{"compound": "Bi2WO6", "space_group": "Pca21, no. 29", "system": "r2SCAN-optimized structure", "method": "LC-ωPBE", "calculated band gap [eV]": 8.43}
{"compound": "Nd2Te3", "space_group": "Pnma, no. 62", "system": "using the r2SCAN-rVV10 relaxed structure", "method": "DD-r²SCANH", "remark": "4f levels left out", "calculated least direct gap [eV]": 0.49, "lab value": "Nd2Te3 (Th3P4 type, I-43d): band gap 0.6 eV"}
{"compound": "alpha-MoO3", "space_group": "Pnma", "method": "revTPSS", "remark": "it relaxed far from the starting structure", "volume [Å³/atom]": 16.1, "lab value": "volume 12.68 Å³/atom (diffraction)"}
{"compound": "frankdicksonite (BaF2)", "method": "vdW-DF-cx", "elastic constant C33 [GPa]": 91.6, "elastic constant C44 [GPa]": 24.6, "elastic constant C66 [GPa]": 24.6, "lab value": "C44 25.3 GPa (frankdicksonite, single crystal, 298 K)"}
{"compound": "antifluorite Mg2Sn", "space_group": "Fm-3m", "method": "RPBE", "bulk modulus [GPa]": 38, "lab value": "bulk modulus 41.3 GPa (Voigt average from measured stiffnesses)"}
{"compound": "epsilon-FeSi", "space_group": "P213, no. 198", "method": "r²SCAN+D3", "elastic constant C33 [GPa]": 468, "elastic constant C44 [GPa]": 186, "elastic constant C66 [GPa]": 186, "lab value": "C44 125.2 GPa (single crystal, 300 K)"}
{"compound": "pyrite-type MnTe2", "space_group": "Pa-3, no. 205", "method": "vdW-DF-cx", "lattice constant a [Å]": 6.454, "lab value": "a = 6.957 Å (cubic)"}
{"compound": "columbite-type MgNb2O6", "method": "r²SCAN", "calculated band gap [eV]": 4.11, "lab value": "optical gap 4.2 eV (single crystal, 15 K, optical absorption edge)"}
{"compound": "MgCu2-type GdAl2", "method": "r²SCAN0", "formation energy [eV/atom]": -0.58}
{"compound": "413 MAX phase AlTi4N3", "method": "RPBE", "lattice constant a [Å]": 3.012, "lattice constant c [Å]": 23.630, "lab value": "a = 2.99, c = 23.38 Å (hexagonal, 298 K)"}
{"compound": "K2Mg(CO3)2", "space_group": "R-3m", "method": "HSE", "calculated band gap [eV]": 6.24}
{"compound": "berthierite (FeSb2S4)", "space_group": "Pnma", "method": "rev-vdW-DF2", "volume [Å³/atom]": 19.7, "lab value": "volume 21.77 Å³/atom (diffraction)"}